Calculated properties

* ScNbCN in P-6m2: TPSS DOS within ~0.2 eV of E_F 0.372 states/eV per atom
* Ag4Pt7 in C2/m, No. 12: OFR2 calculated E_g 0.00 eV
* C20H12N4S4 in C2/c, No. 15, at 2 GPa: LDA average volume per atom 9.2 Å^3/atom; vs measured: C20H12N4S4 (C2/c) at ambient pressure: volume = 11.37 Å³/atom (293 K, diffraction)
* UZnGa in P63/mmc: PBEsol DOS within ~0.2 eV of E_F 1.316 states/eV per atom, DOS spin polarization near E_F 34.24 %, Voigt–Reuss–Hill shear modulus 67.23 GPa, Hill Young's modulus E_H 166.5 GPa, single-crystal elastic constant C11 182.4 GPa, single-crystal elastic constant C12 79.19 GPa
* AlCo5 in P-62m, No. 189, at 4 GPa: PBEsol net magnetic moment μ 1.09 μB per atom
* B1 ScSe, -1.5% biaxial strain parallel to (111): HSE06 DOS within ~0.2 eV of E_F 0.456 states/eV per atom, average Fermi velocity 8.694 10⁵ m/s, total energy per atom referenced to zero strain 3.256 meV atom⁻¹, average of the two in-plane principal stresses (tension taken as positive) -1.795 GPa
* Cu2AgAsSeS3 in Cm: WC calculated E_g 0.00 eV
* Al8Ru2Ni3Rh3 in P4/mmm, No. 123, ordered, space group P4/mmm, 67% unlike pairs: PBEsol calculated E_g 0.00 eV
* Ba2PBr in R-3m, No. 166: HSE06 calculated lowest direct bandgap 1.998 eV, Voigt–Reuss–Hill shear modulus 15.82 GPa, Hill Young's modulus E_H 39.92 GPa, single-crystal elastic constant C11 54.50 GPa, single-crystal elastic constant C12 17.15 GPa, single-crystal elastic constant C13 17.77 GPa
* GaAl3BP5 in Cm, No. 8, uniaxial strain ε = +2% along [001]: HSE06 longest B–neighbour distance in the first coordination sphere 2.154 Å, mean strain normal to the load axis -0.587 %
* Al8C2S7O in Cm, No. 8, +1.5% biaxial strain parallel to (010), zero out-of-plane strain: HSE06 ⟨d_NN⟩ 2.068 Å, shortest center-to-vertex distance in the S coordination polyhedron 2.239 Å, longest S–neighbour distance in the first coordination sphere 2.410 Å
* ordered Hf0.75Ti0.25P in P3m1, No. 156: PBEsol average volume per atom 17.0 Å^3/atom
* AlTlZn2Cl4 in Cm, No. 8: r2SCAN density 3.822 g/cm³, ⟨d_NN⟩ 2.409 Å, cell parameter a 5.537 Å, lattice constant b 11.97 Å, lattice parameter c 6.622 Å, β angle of the conventional unit cell 93.77 °
* Mg4GaSn5 in P4/mmm, +1% uniaxial strain along [110]: PBEsol DOS within ~0.2 eV of E_F 0.424 states/eV per atom, total energy per atom referenced to zero strain 0.166 meV atom⁻¹, uniaxial normal stress (compression negative) 0.317 GPa
* FeN3O3Br in P63mc, at 2 GPa: r²SCAN+D3(BJ) (remark: doubtful) m_e* 4.96 m_0
* MgCd3O4 in Cmmm, Imma order: LDA (VWN) (remark: doubtful: it includes the strain energy of another functional's geometry) total-energy difference E − E(ordered Cmmm) -0.003 meV atom⁻¹
* GaNiKF6 in P312, No. 149, parallel spins: PBEsol cell parameter a 5.201 Å, lattice parameter c 5.713 Å, density 3.492 g/cm³, ⟨d_NN⟩ 2.005 Å
* PbBiF7 in P-1, No. 2: r²SCAN+rVV10 E_f -2.26 eV per atom
* LaRuC2 in Amm2: r2SCAN average volume per atom 15.2 Å^3/atom
* CoLaGe in P4/nmm, No. 129, -0.75% biaxial strain parallel to (001): r2SCAN (remark: doubtful: it relaxed to a cell whose proportions differ from the given one's by over 8%) average volume per atom 20.9 Å^3/atom; vs measured: unstrained CoLaGe (P4/nmm): volume = 20.60 Å³/atom (diffraction)
* C2H4N2S2 in P21/c, at 3 GPa: HSE06+D3(BJ) calculated E_g 3.18 eV
* Ga2Co3Mn in P-3m1, No. 164, at 3 GPa: PBEsol average volume per atom 11.3 Å^3/atom
* RbKMnF6 in F-43m, spins tetrahedral: HSE06 calculated E_g 5.73 eV
* Ba2ScBiO2Te3 in Cm: MACE-MPA-0 (machine-learned potential) E_f -1.81 eV per atom